According to r2SCANh, SrCd2Sb2 (P-3m1) has a computed bandgap of 0.76 eV.
In experiments on Cs3Sb2I9 (P-3m1), a = 8.435, c = 10.39 Å (diffraction). At the DFT-PBEsol level, layered cesium antimony iodide shows a cell length a of 8.343 Å and a lattice parameter c of 10.307 Å.
As measured, Mn3Sm2Sb4S12 (C2/m) has a volume of 22.05 Å³/atom (293 K, diffraction). At the vdW-DF2 level, Mn3Sm2Sb4S12 (No. 12) shows a V/N of 24.5 Å^3/atom.
In the lab, Nb3Al (Pm-3n) shows a formation enthalpy of -77 kJ/mol, or -0.2 eV/atom (powder, 298 K, Knudsen effusion vapour pressure). According to DFT-PBE, A15 Nb3Al (Pm-3n) has a ΔH_f of -0.19 eV per atom.
In experiments on KF (Fm-3m), the bulk modulus is 30.5 GPa. At the r2SCANh level, carobbiite (potassium fluoride) shows a compression modulus of 36 GPa.
Measurements on CuCaP2O7 (P21/c) find a volume of 11.77 Å³/atom (diffraction). At the DFT (LDA) level, CuCaP2O7 (No. 14) shows a V/N of 11.2 Å^3/atom.
At the DFT-PBE level, TiAu2 intermetallic (No. 139) shows a spin contribution to the Ti magnetic moment of 0.47 μB.
In the lab, AlSb (F-43m) shows a refractive index of 3.2 (cubic, at 5000 nm). According to r2SCAN with spin-orbit coupling, by independent particles and with the shift to HSE06's gap, at 589 nm, zinc blende aluminum antimonide (geometry from r2SCAN plus rVV10 nonlocal correlation) has a refractive index n of 3.73 and an optical birefringence of 0.000.